1. NaInSnF6 (space group P312, no. 149): SevenNet-0 (machine-learned potential) volume per atom 18.8 A^3/atom
2. CaCu3Si (space group I4mm): DFT-LDA formation enthalpy -0.23 eV per atom
3. ordered Hf0.5Zr0.5Ni (space group Amm2, no. 38): DFT (PBEsol) formation enthalpy -0.49 eV per atom
4. SnCuP (space group P-62m): DFT (PBEsol) lowest Γ-point phonon frequency excluding acoustic modes (imaginary reported as negative) -106.2 cm-1
5. MgY2O4 (space group Imma, no. 74): HSE06 hybrid DFT calculated smallest valence-to-conduction band gap at the same k-point 5.212 eV, G_Hill 41.74 GPa, E_VRH 113.4 GPa, VRH Poisson's ratio 0.359, vL (polycrystal) 6.465 km s⁻¹, vt (polycrystal) 3.034 km s⁻¹
6. CuPN2 (space group I-42d, no. 122), uniaxial strain ∥ [001]: +0.8%: DFT (PBEsol) volume per atom 9.5 A^3/atom
7. TaNbInC (space group P-6m2): HSE06 hybrid DFT calculated energy gap 0.00 eV
8. FeCo2Pt6Ni3 (space group C2/m, no. 12): r2SCAN meta-GGA (remark: doubtful: the differences between the cells may be largely numerical noise or rounding) maximum zone-centre vibrational frequency of the computational cell 242.1 cm-1
9. BiSeBr (space group P21/m), +2.25% shear strain between [010] and [100]: PBEsol+D3(BJ) calculated smallest valence-to-conduction band gap at the same k-point 1.153 eV; vs experiment: BiSeBr (Pnma): smallest direct gap 1.54 eV (film, room-temperature photoluminescence peak)
10. SnTiGe2Te2 (space group P4mm, no. 99), uniaxial strain ∥ [001]: -1.2%: HSE06 hybrid DFT calculated energy gap 0.00 eV
11. LaPt2Ge2 (space group I4/mmm, no. 139): PET-OMAD-S (machine-learned potential) volume per atom 19.1 A^3/atom
12. CsHg2InSe4 (space group I222, no. 23): RS-DDH calculated smallest valence-to-conduction band gap at the same k-point 2.750 eV
13. MoPt5 (space group P2/m, no. 10): HSE06 hybrid DFT calculated energy gap 0.00 eV
14. ReRh2 (space group Immm, no. 71): r2SCAN meta-GGA lowest Γ-point phonon frequency excluding acoustic modes (imaginary reported as negative) 133.9 cm-1
15. Y2BiTe (space group R-3m, no. 166): SevenNet-l3i5 (machine-learned potential) second-order elastic constant C44 39.55 GPa, VRH Poisson's ratio 0.322, vL (polycrystal) 3.428 km s⁻¹, vt (polycrystal) 1.755 km s⁻¹, θD from the mean sound velocity 186.5 K
16. LaAgTe (space group P4/nmm, no. 129), uniaxial strain ∥ [100]: +1.5%, transverse dimensions constant: DFT (PBEsol) (remark: without LO-TO splitting) top zone-centre optical mode 142 cm-1
17. Ir3Ge (space group I4/mcm, no. 140): HSE06 hybrid DFT near-Fermi-level density of states (DOS, window half-width ≈ 0.4 eV) 0.405 states/eV per atom, G_Hill 137.8 GPa, E_VRH 361.8 GPa, second-order elastic constant C11 501.3 GPa, second-order elastic constant C12 228.4 GPa, second-order elastic constant C13 226.7 GPa
18. Cs2K2Cd4AsP3 (space group Cm, no. 8), at 1 GPa: CAM-B3LYP calculated smallest valence-to-conduction band gap at the same k-point 3.213 eV
19. InGa6P5As2 (space group R3m, no. 160): DFT-LDA (remark: doubtful: it includes the strain energy of another functional's geometry) formation enthalpy -0.32 eV per atom
20. Sr2WAlO6 (space group Fm-3m, no. 225): PET-MAD-S 1.6 (machine-learned potential) VRH Poisson's ratio 0.264, vL (polycrystal) 6.801 km s⁻¹, vt (polycrystal) 3.850 km s⁻¹, θD from the mean sound velocity 563.6 K
21. Ni6InSb (space group P-6m2, no. 187), keeping the Pd6InSb lattice: MS2 near-Fermi-level density of states (DOS, window half-width ≈ 0.2 eV) 1.261 states/eV per atom
22. ZnAlSbS (space group R3m, no. 160), keeping the ZnAlAsS lattice: r2SCAN meta-GGA average nearest-neighbor distance ⟨dNN⟩ 2.321 angstrom, average distance from the Sb site to its 4 nearest neighbors 2.486 angstrom
23. Ba3SiO (space group Imma), at 1.5 GPa: HSE06 hybrid DFT calculated smallest valence-to-conduction band gap at the same k-point 0.334 eV
24. MgBeZn2O4 (space group I-42m, no. 121): vdW-DF3-opt2 volume per atom 10.5 A^3/atom